In₂SiF₆ in P3̄m1 | G0W0 with spin-orbit coupling | computed band gap 6.48 eV
Nb2O5 in I41/amd | DFT-r2SCAN | density 4.56 g/cm³ | energy above competing phases 17 meV/atom | cohesive energy 6.74 eV/atom [measured: Nb2O5 (phase not stated): density 4.6 g/cm³ (given as specific gravity), cohesive energy 6.79 eV per atom]
CoSc₇I₁₂ in R3̄, temperature: 300 | Boltzmann equation in PET-MAD, on a structure that the potential relaxed and DFT didn't | mean lattice thermal conductivity at 300 K by the Boltzmann equation in a learned potential 0.78 W/(m K) | lattice thermal conductivity in its best direction at 300 K by the Boltzmann equation in a learned potential 1.04 W/(m K) | lattice thermal conductivity in its worst direction at 300 K by the Boltzmann equation in a learned potential 0.65 W/(m K) | ratio of the best direction's lattice thermal conductivity to the worst's at 300 K by the Boltzmann equation in a learned potential 1.60 | mean lattice thermal conductivity with one isotope of each element at 300 K by the Boltzmann equation in a learned potential 0.78 W/(m K) | mean width of the phonons, as a share of their frequency, at 300 K by the Boltzmann equation in a learned potential 2.9 %
CaBe₂(PO₄)₂ in P2₁/c | DFT-r2SCAN | volume 10.9 Å³/atom [measured: volume 10.93 Å³/atom (diffraction)]
YScRh₂B₄ in Pmn2₁ | DFT-PBE | formation energy -0.74 eV/atom
Na2Mg4Hg5 in Ibam | DFT-r2SCAN | density 7.60 g/cm³ | energy above competing phases 29 meV/atom | cohesive energy 1.24 eV/atom | states at Fermi level 0.37 per eV per atom
antifluorite rubidium oxide in Fm3̄m | r²SCAN+rVV10 | density 4.14 g/cm³ | energy above competing phases -153 meV/atom | cohesive energy 2.63 eV/atom [measured: density 4 g/cm³ (cubic, 298 K), cohesive energy 2.57 eV per atom]
HoPd₅Ge₃ in Amm2 | DFT-r2SCAN | volume 16.4 Å³/atom
Tb₂GeTe in R3̄m | r²SCAN+rVV10 | formation energy -1.44 eV/atom
BaSrNH in R3̄m | r²SCAN+rVV10 | largest Brillouin figure n⁷p²/ρv 1164 10⁻⁹ m² s/kg | change of the mean refractive index with pressure 24.97 10⁻³ per GPa | largest stress-optic coefficient 39.85 per TPa | largest acousto-optic figure of merit for longitudinal sound 45.75 10⁻¹⁵ s³/kg
Na3Ir4As4 in I-43m | DFT-PBEsol | phonon-limited resistivity at 300 K along the best direction 50.02 μΩ cm | ratio of the highest to the lowest resistivity by direction 1.00 | phonon-limited resistivity at 77 K by Ziman's formula 8.52 μΩ cm | rise of the phonon-limited resistivity with temperature at 300 K 0.36 % per K | Drude lifetime of the electrons at 300 K 12.9 fs | plasma energy in PBEsol 2.76 eV
defect chalcopyrite cadmium gallium selenide | r²SCAN+D4 | holes' least distance to the next band, among the states near their edge 0.00 eV | hole mass in the lightest direction 0.91 mₑ | hole mass in the heaviest direction 1.05 mₑ | holes' distance to the next band at their edge 0.00 eV | distance from the electrons' edge to the other spin's 0.00 eV | distance from the holes' edge to the other spin's 0.00 eV
MgZnMo₃N₅ in P3m1 | a learned potential, Reuss's bound at 300 K, on a structure that the potential relaxed and DFT didn't | Reuss bulk modulus at 300 K by a learned potential 275 GPa
Cu₂ZnTiS₄ in P4̄2m | r²SCAN+rVV10 | density 4.09 g/cm³ | cohesive energy 4.21 eV/atom
La6PbBiO2 in Fm-3m | DFT-r2SCAN | magnetic moment 0.00 μB/atom
CaThN₂ in I4₁/amd | DFT-HSE06 | computed least direct gap 1.90 eV | density 7.49 g/cm³ | energy above competing phases -173 meV/atom
RaPbHf2S6 in R3 | r²SCAN+rVV10 | formation energy -1.71 eV/atom
orthorhombic copper germanium selenide in Imm2 | r²SCAN+rVV10 | density 5.68 g/cm³ | energy above competing phases 13 meV/atom | cohesive energy 3.69 eV/atom | states at Fermi level 0.11 per eV per atom [measured: density 5.65 g/cm³]
BaMn₂Sb₂ in P3̄m1 | DFT-r2SCAN | largest atomic moment 4.28 μB | magnetisation 0.00 T | lead of parallel spins over the best other order -195 meV per magnetic atom [measured: BaMn2Sb2 (I4/mmm): ordered moment 3.83 μB (for Mn, at 6 K, by neutron diffraction, on a single crystal)]
ScV₄C₅ in R3̄m | DFT-PBEsol | formation energy -0.52 eV/atom
LiCuS4 in Pna21 | r²SCAN, for the best-conducting or the mean polarisation | energy of the lowest plasmon for the best-conducting or the mean polarisation 1.92 eV
BaSnS₃ in Pnma, start: r²SCAN | G₀W₀@r²SCAN | least direct gap by G0W0 from r2SCAN 2.20 eV | excess of the least direct gap over the band gap by G0W0 from r2SCAN 0.23 eV
Rb4SrZnO4 in I222 | DFT-r2SCAN | volume 21.1 Å³/atom
TaOI₂ in C2/m, temperature: 300, mass of: I, mass: 79.9 | Boltzmann equation in r²SCAN+rVV10, with I's mass set to 79.9 | mean lattice thermal conductivity at 300 K by the Boltzmann equation in r2SCAN, with one element's mass changed 12.88 W/(m K) | lattice thermal conductivity in its best direction at 300 K by the Boltzmann equation in r2SCAN, with one element's mass changed 23.45 W/(m K) | lattice thermal conductivity in its worst direction at 300 K by the Boltzmann equation in r2SCAN, with one element's mass changed 1.00 W/(m K) | ratio of the best direction's lattice thermal conductivity to the worst's at 300 K by the Boltzmann equation in r2SCAN, with one element's mass changed 23.34 | mean lattice thermal conductivity with one isotope of each element at 300 K by the Boltzmann equation in r2SCAN, with one element's mass changed 12.88 W/(m K) | mean width of the phonons, as a share of their frequency, at 300 K by the Boltzmann equation in r2SCAN, with one element's mass changed 1.0 %